Calculations on an Au-on-Ag substitution (Au_Ag) (4-fold site) in Sr2Ag3ZnAl4 (#21) (1/9 substitution) with vdW-DF2 yield a mean density of states in a window of roughly ±0.4 eV centred on E_F of 0.474 states/eV per atom.
Calculations on the (1 1 0) facet of Na3BrI2 (#139) (thickness t = 6.3 Å) with hybrid DFT (HSE06) yield a calculated band gap of 4.97 eV.
Calculations on copper selenophosphate (Cu3PSe4) (#215) with OFR2 yield a mean density of states in a window of roughly ±0.4 eV centred on E_F of 0.388 states/eV per atom.
Calculations on a neutral Nb-on-Mg antisite (Nb_Mg) in MgNb2S4 (#58) (28-atom supercell) with DFT (r2SCAN) yield a mean outward displacement of first-shell atoms from the defect site of -0.024 Å and a maximum host-atom displacement of 0.051 Å.
Calculations on ScTiCu4Al2 (#141) with hybrid DFT (HSE06) yield a calculated band gap of 0.00 eV.
With HISS, we obtain for γ-manganese(IV) oxide (#12) (remark: not the ground state) a largest single-site spin moment (m_max) of 2.790 μB. Measurements on MnO2 (rutile, P42/mnm) find an ordered moment of 2.34 μB (for Mn, neutron scattering).
With DFT (PBEsol), we obtain for a film, in (100) orientation, of BaMgIn3 (t ≈ 7 Å, outermost In atoms replaced with Ga) an average nearest-neighbor distance of 2.922 Å, a vertical distance between the top and bottom atoms of 4.849 Å and a shortest interatomic distance between a substituted site and the remainder of the film of 2.700 Å.
With r2SCAN+D3(BJ), we obtain for P substituting for Se (site 4 of 5) in Hf4S3Se5 (P3m1) (1 in 20) a cell length a of 3.704 Å, a c of 24.19 Å, a ⟨d⟩ from the doped site to its 3 NNs of 2.538 Å and a volume change per atom of -0.817 %.
With DFT (PBEsol), we obtain for InAlSe3 (#9) an aggregate shear-wave velocity V_S of 1.852 km/s and a θ_D from elastic constants of 205.5 K.
Calculations on a Sn-on-B substitution (Sn_B) in MnB2GeO6 (#148) (1/8 substitution) with r2SCAN+rVV10 yield a substitutional energy of 6.90 eV.
With HSE12s, we obtain for an As-on-Sb substitution (As_Sb) (site 4 of 4) in Ga2AlPSb2 (#1) (1/12 substitution) a calculated largest E_g near the Fermi energy of 0.941 eV and a calculated energy gap between occupied and unoccupied states of 0.941 eV.
With DFT (r2SCAN), we obtain for Bi substituting for Sn (next to 2 Ge and 2 Sn) in Sn2Ge3 (C2) (1 in 12) a mean density of states in a window of roughly ±0.4 eV centred on E_F of 0.142 states/eV per atom.
With DFT (r2SCAN), we obtain for the (1 1 0) facet of YSc4 (#139) (thickness t = 9.3 Å) a calculated band gap of 0.00 eV.
With DFT (r2SCAN), we obtain for the (11-20) facet of Pt3Ni (#166) (thickness t = 6.8 Å) a magnetic moment of 0.44 μ_B/atom.
Calculations on a S-on-P substitution (S_P) (site 2 of 2) in ordered GaP0.75Sb0.25 (#121) (1/12 substitution) with DFT (r2SCAN) yield a cell length a of 5.651 Å, a c of 11.17 Å, a ⟨d⟩ from the doped site to its 4 NNs of 2.457 Å and a volume change per atom of 0.703 %.
With AM05, we obtain for gahnite (zinc aluminate) a calculated largest E_g near the Fermi energy of 4.113 eV and a calculated energy gap between occupied and unoccupied states of 4.113 eV.
With DFT (r2SCAN), we obtain for a Ta-on-Hf substitution (Ta_Hf) (site 2 of 2) in Hf3Ti4C7 (#166) (Ta doping level: 16.7%) a cell length a of 3.157 Å, a c of 53.84 Å, a ⟨d⟩ from the doped site to its 6 NNs of 2.223 Å and a volume change per atom of -0.941 %.
With vdW-DF, we obtain for the (001) surface of HfVO4 (P21/c) (4.9 Å film) a calculated band gap of 0.51 eV.
Calculations on an Al-on-Co substitution (Al_Co) in TiVMoCo (#99) (1/8 substitution) with r2SCAN+rVV10 yield a mean density of states in a window of roughly ±0.4 eV centred on E_F of 0.811 states/eV per atom, a DOS spin polarization near E_F of 19.02 %, a total spin magnetic moment of the cell of 3.488 μB and a largest single-site spin moment (m_max) of 1.411 μB.
With DFT (PBEsol), we obtain for the (10-10) facet of ScAgTe2 (#164) (thickness t = 10.8 Å) a valence band maximum below the vacuum level of 4.95 eV.
With r2SCAN+rVV10, we obtain for a neutral Pt interstitial in SnPt3Se8 (C2/m) (24-atom cell) a maximum host-atom displacement of 0.462 Å.
With hybrid DFT (HSE06), we obtain for Ba2ZnAsSb (#11) a calculated largest E_g near the Fermi energy of 0.918 eV and a calculated energy gap between occupied and unoccupied states of 0.918 eV.
Calculations on Cs2CaCl2I2 (#139) with hybrid DFT (HSE06) yield a cell volume per atom of 42.0 Å³ per atom.
Calculations on Pd3Cu3Ga2 (#47) with DFT (r2SCAN) yield a mean density of states in a window of roughly ±0.4 eV centred on E_F of 0.292 states/eV per atom.
With HISS, we obtain for a film, in (110) orientation, of ordered GaP0.5As0.5 (t ≈ 10 Å, outermost As atoms replaced with Sb) a calculated band gap of 1.36 eV.
Calculations on Ni2InTaO6 (#146) with LDA+U yield a largest single-site spin moment (m_max) of 1.737 μB.
Calculations on a Ti-on-vanadium substitution (Ti_V) (next to 3 F and 3 O) in V4O3F5 (#44) (1/12 substitution) with DFT (r2SCAN) yield a substitutional energy of -1.42 eV.
With DFT (PBEsol), we obtain for Sc4ZrN5 (#71) a θ_D from elastic constants of 858.9 K.
With DFT (PBEsol), we obtain for C substituting for O in Y4In2O (P21/m) (1 in 4) a mean density of states in a window of roughly ±0.4 eV centred on E_F of 0.736 states/eV per atom.
Calculations on hafnium germanate (HfGeO4) (#113) with rSCAN (remark: doubtful: it includes the strain energy of another functional's geometry) yield an E_form of -2.81 eV atom⁻¹.
Calculations on a neutral missing S atom (V_S) (site 2 of 2) in Cd3S2Te (#186) (48-atom cell, μ_i = μ_i(pure element)) with MACE-MPA-0 (machine-learned potential) yield an E_form of 2.59 eV.
With DFT (r2SCAN), we obtain for a film, in (100) orientation, of ZrRh2 (t ≈ 11 Å, outermost Rh atoms replaced with As) an electron work function of 3.99 eV.